First-principles data

Formula	Symmetry	System	Method	Volume [Å³/atom]	measured
zinc-blende titanium carbide	-	-	vdW-DF-cx	13	TiC (Fm-3m): volume = 10.13 Å³/atom (diffraction)
niobium phosphide	I4_1md	-	PET-OMAD-S (machine-learned potential)	16	-
Be2C	Fm-3m	at 5 GPa	r2SCAN	7	Be2C (Fm-3m) at ambient pressure: volume = 6.77 Å³/atom (diffraction)
AlB2-type tantalum diboride	-	-	r2SCAN	9	volume = 8.93 Å³/atom (diffraction)
hcp hafnium	-	-	r2SCAN	22	volume = 22.35 Å³/atom (diffraction)
cristobalite-type boron arsenate	-	at 3 GPa	PET-OMat-S (machine-learned potential)	11	BAsO4 (I-4) at ambient pressure: volume = 11.26 Å³/atom (diffraction)
defect chalcopyrite cadmium indium selenide	I-4	-	PET-OMAD-S (machine-learned potential)	28	-
lithium zinc phosphide	F-43m	[001] axis strained uniaxially by -1%	PET-MAD-S 1.6 (machine-learned potential)	15	unstrained LiZnP (F-43m): volume = 16.08 Å³/atom (diffraction)
antifluorite lithium telluride	Fm-3m	-	revPBE	24	volume = 22.93 Å³/atom (diffraction)
L12 InPt3	Pm-3m	-	WC	16	volume = 15.86 Å³/atom (diffraction)
germanium carbide	R-3m	[1-100] axis strained uniaxially by +3%	optB86b-vdW	13	-
B3N2As	I-4m2	-	PBEsol	8	-